Computed values

When SnTaSe$_2$ [#187] is calculated with SCAN+rVV10, the formation energy from the elements is -0.63 eV/atom.
When Au$_4$Zn$_3$Ca [#123] is calculated with BEEF-vdW, the formation energy from the elements is -0.33 eV/atom.
When Ru$_3$Cu$_3$NbTa$_2$Ti$_3$ [#35] is calculated with HSE06, the formation energy from the elements is -0.34 eV/atom.
When VB2 (P6/mmm) is measured, the formation enthalpy is -212.1 kJ/mol (298 K, solute-solvent drop calorimetry). When VB2 [R-3m] is calculated with RPA@r²SCAN, the formation energy from the elements is -0.62 eV/atom.